LiNiP in P4/nmm was studied in HSE06, where its calculated E_gap equals 0.0 eV.
Within r2SCAN, MgZr2ScN in P4/mmm (+1.6% biaxial strain in the (001) plane) is found to have a cell parameter a of 4.594 Å, a cell parameter along the c axis of 4.438 Å, a density of 4.711 g/cc, a nearest-neighbor distance averaged over all atoms of 2.445 Å, a shortest Mg–neighbor distance in the first coordination shell of 3.194 Å and a maximum distance from Mg to its first-shell neighbors of 3.248 Å.
Experimentally, unstrained MoTe2 (2H, P63/mmc) has a band gap of 1.0 eV. 2H-MoTe2 in P63/mmc (+1% uniaxial strain along [11-20], other dimensions held) was studied in HSE06, where its calculated E_gap equals 1.2 eV.
HgNaCsO2 in I4mm was studied in AM05, where its directionally averaged hole effective mass (harmonic mean) equals 1.357 m_e.
Within LDA, Pb3STe2 in C2/m is found to have a volume of 29 A^3/atom.
V2ScMgN in P4/mmm was studied in LDA, where its volume equals 14 A^3/atom.
Zn2Mg2Ba in C2/m was studied in PBEsol, where its formation energy from the elements equals -0.1 eV per atom.
CdAg2GeTe3Se in Cm was studied in MACE-MPA-0 (machine-learned potential), where its volume equals 32 A^3/atom.
Within r2SCAN+rVV10, BeSnSeTe in P6_3mc is found to have a directionally averaged hole effective mass (harmonic mean) of 0.364 m_e.
Measurements on V3Al (A15, Pm-3n) find a band gap of 0 eV (a metal, no gap). Within HSE06, V3Al in P4/mmm is found to have a calculated E_gap of 0.0 eV.
PdNi3 in Fmmm was studied in optPBE-vdW, where its density of states within about 0.4 eV of the Fermi energy equals 1.553 states/eV per atom, its DOS spin polarization near EF equals -64.85 % and its highest spin magnetic moment among all atomic sites equals 0.706 μB.
InAg3Ba in I4mm was studied in r2SCAN+SOC, where its formation energy from the elements equals -0.2 eV per atom.
Sn2Sc6SiTe3 in C2/m was studied in PET-OMAD-S (machine-learned potential), where its lowest zone-center optical phonon frequency (negative if imaginary) equals 65.76 1/cm.
Within HSE06, β-SrCN2 (at 2 GPa) is found to have a calculated E_gap of 4.5 eV.
Within HSE06, BaCaAu2AsP in C2/m is found to have a calculated E_gap of 0.0 eV.
Within HSE06, MoHfS3Te in P3m1 is found to have a calculated E_gap of 0.0 eV.
Cd2KCsSPo2 in Cm (+1.2% biaxial strain in the (001) plane) was studied in HSE06, where its calculated E_gap equals 1.7 eV.
ZnMg3O4 in P3m1 (-1% uniaxial strain along [0001]) was studied in PBEsol on HSE06 bands+SOC, where its mean mobility of electrons over crystal directions at room temperature equals 184.3 cm²/(V s), its electron mobility parallel to the applied stress at room temperature equals 134.6 cm²/(V s) and its electron mobility μe at room temperature averaged over directions normal to the stress axis equals 209.1 cm²/(V s).
Within HSE06, Ga5FeHf in P4/mmm (-1.2% uniaxial strain along [100]) (remark: without LO-TO splitting) is found to have a highest phonon wavenumber at q = 0 (without LO–TO splitting) of 315 1/cm.
Within PBEsol, BiSn2MgAs in Cmc2_1 (remark: doubtful: the cell and its end members may not have kept one structure) is found to have a MgSn2As2–MgSn2Bi2 mixing energy (Cmc21 endmembers as reference) of 16.33 meV per atom.
YSeO3F in P2_1/m was studied in HSE06, where its density equals 3.875 g/cc, its nearest-neighbor distance averaged over all atoms equals 1.852 Å, its cell parameter a equals 4.393 Å, its unit-cell parameter b equals 7.010 Å, its cell parameter along the c axis equals 6.565 Å and its interaxial angle β in the conventional cell equals 95.29 deg.
Ti2PdAl8 in P4/mmm was studied in PBEsol, where its K0 equals 114 GPa.
ZnCdTl2F6 in Fm-3m was studied in PBEsol, where its volume equals 15 A^3/atom.
AlIn3As2Sb2 in P3m1 was studied in PET-OMat-S (machine-learned potential), where its formation energy from the elements equals -0.2 eV per atom.
Within GFN1-xTB (tight binding), B2NP in Pmn2_1 (-0.75% uniaxial strain along [010]) is found to have a volume of 9 A^3/atom.
AlCuPd2 in I4/mmm was studied in r2SCAN, where its ρλ figure of merit for basal-plane transport equals 14.15 10⁻¹⁶ Ω m² and its ρ × λ parallel to the c axis equals 6.923 10⁻¹⁶ Ω m².
Within r2SCAN, ZnMg4Se2Te3 in R3m is found to have a directionally averaged hole effective mass (harmonic mean) of 0.517 m_e.
Within PBEsol, Bi2SnPbK2 in P3m1 is found to have a formation energy from the elements of -0.2 eV per atom.
AlW2C in P6_3/mmc (-0.75% biaxial strain in the (10-10) plane) was studied in HSE06, where its volume equals 13 A^3/atom.
Within PBEsol+DMFT, MnGa2S3O in P1 is found to have a largest lasting magnetic moment of any d shell in the paramagnetic regime of 4.814 μB and a largest equal-time local magnetic moment of any d shell of 4.834 μB.
Within r2SCAN, Cu3Ni4 in R3 is found to have a lowest zone-center optical phonon frequency (negative if imaginary) of 165.2 1/cm.
Within r2SCAN, Al4AgMg in C2/m (+2.4% biaxial strain in the (001) plane) is found to have a density of states within about 0.2 eV of the Fermi energy of 0.340 states/eV per atom, an E_strain of 5.365 meV per atom and an average of the two in-plane principal stresses (tension taken as positive) of 1.668 GPa.